compound, symmetry, system, measured, functional, remark, result
yttrium sesquiselenide, "R-3m, rhombohedral", "nanosheet, 1 layer thick", -, HSE03, -, computed band gap 2.65 eV
S4TaZr, "P2/m, monoclinic", "nanosheet, 1 layer thick", -, DFT (PBEsol), -, computed band gap 0.00 eV
SeS11, C2, -, -, PET-OMat-S (machine-learned potential), doubtful: it includes the strain energy of another functional's geometry, energy of formation 0.06 eV/atom
HfKLiN2, "P-4m2, tetragonal", -, -, DFT (PBE), -, volume 17.6 Å³/atom
CoMnSn2, "Fm-3m, cubic", -, -, MACE-MPA-0 (machine-learned potential), not the ground state, elastic constant C11 75.64 GPa; elastic constant C12 59.92 GPa; elastic constant C44 -2.15 GPa
Li4Cd2SiGeO8, Pm, "neutral O vacancy (site 4 of 6), 32-atom cell", -, DFT (PBEsol), -, mean outward shift of the defect site's first shell of neighbours 0.091 Å; largest shift of a host atom 0.357 Å
DyTaO4, P2/c, -, DyTaO4 (phase not stated): Young's modulus 135.45 GPa, MACE-MPA-0 (machine-learned potential), not the ground state, shear modulus (Hill average) 63.35 GPa; Young's modulus (Hill average) 164.9 GPa; Poisson's ratio (Hill average) 0.302; longitudinal speed of sound in a polycrystal 4.992 km/s; transverse speed of sound in a polycrystal 2.661 km/s; elastic Debye temperature 380.3 K
MoNbS2Se2, "P-6m2, hexagonal", -, -, GFN1-xTB (tight binding), -, density of states within about 0.4 eV of the Fermi level 0.583 states/eV per atom
ZrOS, P213, "(001) surface, 5.7 Å film", -, DFT-LDA, -, electron affinity 3.54 eV
GaBP2, R3m, -, -, MACE-MPA-0 (machine-learned potential), -, volume 15.8 Å³/atom
VTaC2, R-3m, "(11-20) surface, 4.6 Å film", -, DFT (PBE), -, density of states within about 0.2 eV of the Fermi level 0.616 states/eV per atom
AlAs6Ga2In3, "P1, triclinic", -, -, DFT (PBEsol), -, volume 25.3 Å³/atom
yttrium monoaluminate perovskite, -, "neutral oxygen monovacancy (VO) (4-fold site), pure-element reservoirs, 40-atom supercell", -, r2SCAN meta-GGA, -, defect formation energy 7.08 eV
BaEuO6Ti2, "I-42m, tetragonal", -, -, DFT-LDA, -, highest zone-centre vibration of the computed cell 781.7 cm⁻¹; largest spin moment on one atom 6.494 μB
alpha-elemental tin, "Fd-3m, cubic", "(0 0 1) surface plane, H-terminated 11.6 Å slab", -, DFT (PBE), -, distance between the film's outermost nuclei other than H 9.802 Å; shortest distance between two atoms other than H 2.851 Å
ordered In0.8Al0.2Sb, "R3m, rhombohedral", -, -, DFT (PBEsol), -, lattice constant a 4.562 Å; lattice constant c 55.84 Å; density 5.421 g/cm³; mean distance to the nearest neighbour 2.773 Å; shortest distance between two atoms 2.670 Å
ordered Ge0.75Si0.25, "P-4m2, tetragonal", "neutral germanium antisite on the silicon site (GeSi), 32-atom cell, Ge-rich growth conditions", -, DFT (PBE), -, defect formation energy 0.01 eV
InO3Sc, "P3m1, trigonal", -, -, DFT (PBEsol), -, computed band gap 2.24 eV
CHfN2Ti2, "Imm2, orthorhombic", "neutral nitrogen monovacancy (VN) (site 1 of 2), pure-element reservoirs, 30-atom supercell", -, DFT (PBEsol), -, defect formation energy 2.78 eV
rutile CrO2, P42/mnm, -, volume 9.50 Å³/atom (diffraction), DFT (PBE), -, volume 9.6 Å³/atom
Ga2InP3, "Imm2, orthorhombic", "(0 1 0) surface plane, slab thickness = 11.8 Å", -, DFT (PBEsol), -, electron affinity 4.47 eV
NiCuIn, P3m1, "(11-20) surface, 10.6 Å film", -, DFT (PBE), -, density of states within about 0.2 eV of the Fermi level 0.577 states/eV per atom
ordered KBr0.5I0.5, "P4/mmm, tetragonal", "(1 1 0) surface plane, slab thickness = 14.8 Å", -, DFT (PBE), -, electron affinity 1.96 eV
TaNbN2, Pmm2, "neutral Nb vacancy, 32-atom cell", -, DFT (PBE), -, density of states within about 0.4 eV of the Fermi level 0.222 states/eV per atom